{"compound": "Gd2CF2", "space_group": "P-3m1", "method": "r²SCAN", "cell volume per atom [Å³/atom]": 15.4}
{"compound": "rock salt scandium monoantimonide", "method": "r²SCAN", "modulus of rigidity (G) [GPa]": 41, "E-modulus [GPa]": 103}
{"compound": "ilmenite-type potassium metaantimonate", "method": "r2SCAN+rVV10", "net spin moment [Bohr magnetons per atom]": 0.00}
{"compound": "monoclinic KCaAsTe3", "space_group": "P21/c", "system": "(011)-oriented surface", "method": "r2SCAN+rVV10", "γ_surf [J/m^2]": 0.32}
{"compound": "orthorhombic NbPd2Pt", "space_group": "Pmmn", "method": "r²SCAN", "ΔH_f [eV per atom]": -0.56}
{"compound": "hexagonal Hf2GeP", "space_group": "P63/mmc", "system": "(10-10)-oriented surface", "method": "r²SCAN", "workfunction [eV]": 4.25}
{"compound": "Sb2S", "space_group": "P-3m1", "method": "r2SCAN+rVV10", "E_surf for the lowest-energy termination of the most easily formed face [J/m^2]": 0.24, "work function of the most stable termination of the lowest-energy surface [eV]": 4.73}
{"compound": "rhombohedral AgAsSe2", "space_group": "R-3m", "system": "(01-12)-oriented surface", "method": "r²SCAN", "remark": "perhaps lowered by a distortion", "γ_surf [J/m^2]": 0.20}
{"compound": "tetragonal Ta5Mo4Co", "space_group": "P4/mmm", "system": "(001)-oriented surface", "method": "r²SCAN", "γ_surf [J/m^2]": 2.89}
{"compound": "tetragonal CuZnS2", "space_group": "I-42d", "system": "(102)-oriented surface", "method": "r²SCAN", "workfunction [eV]": 6.04}
{"compound": "Ag3Hg2In3Te8", "space_group": "P-4", "method": "r2SCAN+rVV10", "mass density [g/cm^3]": 6.43, "E_compound − E_competing phases [meV/atom]": 3, "cohesion energy [eV per atom]": 2.72}
{"compound": "tetragonal Hf4Bi3Sb", "space_group": "P4mm", "system": "spin-unpolarized", "method": "r2SCAN+rVV10", "calculated electronic band gap [eV]": 0.00}
{"compound": "monoclinic Ag3CdF6", "space_group": "P21/c", "method": "r2SCAN+rVV10", "net spin moment [Bohr magnetons per atom]": 0.00}
{"compound": "monoclinic YAsO3", "space_group": "P21/m", "system": "(010)-oriented surface", "method": "r²SCAN", "remark": "perhaps lowered by a distortion", "γ_surf [J/m^2]": 0.48}
{"compound": "monoclinic Ba3La2(CO3)5F2", "space_group": "C2/m", "method": "r²SCAN", "bulk modulus B_0 [GPa]": 73}
{"compound": "Mn2AlSi", "space_group": "I4/mmm", "system": "(112) surface", "method": "r²SCAN", "remark": "on (112), C next to Mn, H to Al and Mn", "r2SCAN final-state (FS) energy of CH4 split into neighbouring adsorbates [eV]": 0.57}
{"compound": "monoclinic CsAu2Bi2", "space_group": "C2/m", "method": "r2SCAN+rVV10", "cell volume per atom [Å³/atom]": 30.2}
{"compound": "orthorhombic Yb3B5O12", "space_group": "Pmna", "method": "HSE", "remark": "the magnetic order is undecided", "site magnetic moment (max.) [Bohr magnetons]": 0.98, "μ_0M_s [T]": 0.19, "energy advantage of parallel spin alignment over the best alternative arrangement [meV per magnetic atom]": 0.0}
{"compound": "orthorhombic Pd4ZnSi", "space_group": "Pnma", "system": "(103)-oriented surface", "method": "RPBE", "γ_surf [J/m^2]": 1.12}
{"compound": "rhombohedral Mn2Pd4InSn", "space_group": "R-3m", "method": "r²SCAN", "ΔH_f [eV per atom]": -0.55}
{"compound": "orthorhombic Cu7Zn4Ge", "space_group": "Cmmm", "method": "r2SCAN+rVV10", "net spin moment [Bohr magnetons per atom]": 0.00}
{"compound": "cubic AgAl5S8", "space_group": "F-43m", "method": "DD-r2SCANH with spin-orbit coupling", "calculated electronic band gap [eV]": 2.93}
{"compound": "tetragonal Cd2SnSiAs4", "space_group": "I-4", "system": "Cr_{Sn} defect", "method": "the study of a defect (r2SCAN+rVV10, along one configuration coordinate)", "full width at half-maximum (FWHM) of the defect-related PL band at 300 K [eV]": 0.19, "defect Huang-Rhys factor S": 5.1}
{"compound": "orthorhombic Ca3CuAg", "space_group": "Pmc21", "system": "(120)-oriented surface", "method": "r2SCAN+rVV10", "γ_surf [J/m^2]": 0.76}
{"compound": "rhombohedral Zr2VAl3", "space_group": "R-3m", "system": "(02-21)-oriented surface", "method": "r²SCAN", "workfunction [eV]": 3.72}
{"compound": "Y15AlZr16O56", "space_group": "R-3m", "method": "r²SCAN", "net spin moment [Bohr magnetons per atom]": 0.00}
{"compound": "monoclinic AuGe2Si21O48", "space_group": "C2", "method": "r²SCAN", "remark": "the magnetic order is undecided", "site magnetic moment (max.) [Bohr magnetons]": 0.23, "μ_0M_s [T]": 0.01, "energy advantage of parallel spin alignment over the best alternative arrangement [meV per magnetic atom]": 0.0}
{"compound": "Cr", "space_group": "Pm-3n", "method": "OFR2", "cell volume per atom [Å³/atom]": 11.4, "expt.": "Cr (Im-3m): volume = 11.99 Å³/atom (diffraction)"}
{"compound": "monoclinic ordered Ga0.25Al0.75N", "space_group": "Pm", "system": "Fe_{Ga} defect", "method": "r2SCAN, against HSE06's band edges", "donor transition level below the conduction band minimum [eV]": 4.00, "acceptor ionisation energy (E_A − E_V) [eV]": 3.63, "trap depth of the deepest defect level, relative to the nearest band edge [eV]": 1.30}
{"compound": "anti-NiAs-type niobium(III) nitride", "system": "F_{i} defect", "method": "GGA-PBEsol", "F binding energy (one added atom) [eV]": -1.65, "V(host + one F atom) − V(host) [Å3]": 10.7, "change in the cell's net magnetic moment due to a single fluorine interstitial [Bohr magnetons]": 0.00}
{"compound": "Ti2GaC MAX phase", "space_group": "P63/mmc", "system": "(0001) surface", "method": "r²SCAN", "remark": "on the Ti side of (0001), nearest to Ti", "energy of the H2 dissociation transition state with the r2SCAN functional [eV]": 0.07}
{"compound": "monoclinic Ag2ZnSnSeS3", "space_group": "Cm", "system": "neutral V_{Se} defect", "method": "r2SCAN+rVV10", "vacancy-induced change in total magnetic moment [Bohr magnetons]": 0.00}